{"compound": "rhombohedral AuAg3Se2", "space_group": "R32, no. 155", "system": "uniaxially strained by +2% along [11-20]", "method": "HSE06 hybrid DFT", "computed band gap [eV]": 0.63, "measured": "unstrained AuAg3Se2 (I4132): band gap = 0.9 eV (powder, diffuse reflectance)"}
{"compound": "rhombohedral MoV2TiO6", "space_group": "R3, no. 146", "method": "LDA+U", "remark": "doubtful", "hole mass (harmonic mean over directions) [m_e]": 2.051, "largest spin moment on one atom [μB]": 2.164}
{"compound": "zinc-blende aluminum phosphide", "space_group": "F-43m, no. 216", "system": "(110) biaxial strain, ε = -0.5%", "method": "SevenNet-0 (machine-learned potential)", "volume [Å³/atom]": 20.7}
{"compound": "TaIrPdNi", "space_group": "I-4m2", "method": "GGA-PBEsol", "computed band gap [eV]": 0.00}
{"compound": "trigonal Fe7Pt2", "space_group": "P-31m, no. 162", "method": "GGA-PBEsol", "remark": "doubtful: the cells may be in different spin or electronic states, so their differences needn't come from the stated change", "volume [Å³/atom]": 12.5}
{"compound": "tetragonal InLa2Ca", "space_group": "P4/mmm, no. 123", "method": "HSE06 hybrid DFT", "density of states within about 0.2 eV of the Fermi level [states/eV per atom]": 1.056, "mean Fermi velocity [10⁵ m/s]": 2.789}
{"compound": "rhombohedral Al4PAs2Sb", "space_group": "R3m, no. 160", "method": "mTASK", "mean electron effective mass [m_e]": 0.32}
{"compound": "Na3AlGa2O6", "space_group": "C2/m", "method": "r2SCAN meta-GGA", "lowest optical phonon at the zone centre (negative if imaginary) [cm⁻¹]": 170.6, "mean electronic relative permittivity": 3.127, "long-wavelength refractive index (mean over directions)": 1.768}
{"compound": "Nb2VMo", "space_group": "C2", "method": "r2SCAN meta-GGA", "computed band gap [eV]": 0.00}
{"compound": "Rb2SnCl4Br2", "space_group": "I4/mmm", "method": "HSE06 hybrid DFT", "remark": "doubtful", "hole mass (harmonic mean over directions) [m_e]": 1.298}
{"compound": "t-selenium", "system": "uniaxially strained by -0.75% along [1-100]", "method": "optB88-vdW", "remark": "doubtful: it relaxed to a cell whose proportions differ from the given one's by over 8%", "energy relative to the unstrained cell [meV/atom]": 0.077, "uniaxial stress, positive in tension [GPa]": -0.132}
{"compound": "hexagonal HfK2H6", "space_group": "P-62m, no. 189", "system": "(0001) biaxial strain, ε = +0.5%", "method": "PET-MAD-S 1.6 (machine-learned potential)", "volume [Å³/atom]": 12.4}
{"compound": "tetragonal NiAu5", "space_group": "P4/mmm, no. 123", "method": "GGA-PBEsol", "volume [Å³/atom]": 15.9}
{"compound": "Sn2WMoS8", "space_group": "P3m1", "method": "PBEsol+DMFT", "largest lasting moment of a d shell in the paramagnet [μB]": 0.000, "largest instantaneous moment of a d shell [μB]": 1.756, "mass enhancement of the quasiparticles": 1.046}
{"compound": "Sn3Ge", "space_group": "Fm-3m", "method": "r2SCAN meta-GGA", "formation energy [eV/atom]": 0.35}
{"compound": "cubic Mo3V", "space_group": "Fm-3m, no. 225", "method": "DFT-LDA", "formation energy [eV/atom]": -0.10}
{"compound": "trigonal Be2MgAs2", "space_group": "P-3m1, no. 164", "method": "B1WC", "computed smallest direct gap [eV]": 3.377}
{"compound": "monoclinic Cu2MgBa", "space_group": "C2/m, no. 12", "method": "DFT-LDA", "volume [Å³/atom]": 22.7}
{"compound": "delta′-niobium nitride", "system": "at a pressure of 5 GPa", "method": "r2SCAN meta-GGA", "change in volume [%]": -1.438}
{"compound": "cubic lithium hexahydridoplatinate(IV)", "space_group": "Fm-3m, no. 225", "method": "GGA-PBEsol", "remark": "without LO-TO splitting", "highest zone-center phonon frequency [cm-1]": 2138}
{"compound": "tetragonal Al5AgTi", "space_group": "P4/mmm, no. 123", "method": "GGA-PBEsol", "volume [Å³/atom]": 16.8}
{"compound": "tetragonal In2AlMg", "space_group": "I-4m2, no. 119", "system": "(001) biaxial strain, ε = -1.5%", "method": "GGA-PBEsol", "density of states within about 0.2 eV of the Fermi level [states/eV per atom]": 0.408, "mean Fermi velocity [10⁵ m/s]": 12.77, "mean in-plane stress, positive in tension [GPa]": -1.104}
{"compound": "YZrBi", "space_group": "I4/mmm", "method": "TM", "density of states within about 0.2 eV of the Fermi level [states/eV per atom]": 0.971}
{"compound": "orthorhombic Ca3GeO", "space_group": "Imma, no. 74", "system": "(001) biaxial strain, ε = +0.75%", "method": "MACE-MPA-0+D3(BJ) (machine-learned potential)", "energy relative to the unstrained cell [meV/atom]": 0.995, "mean in-plane stress, positive in tension [GPa]": 0.997}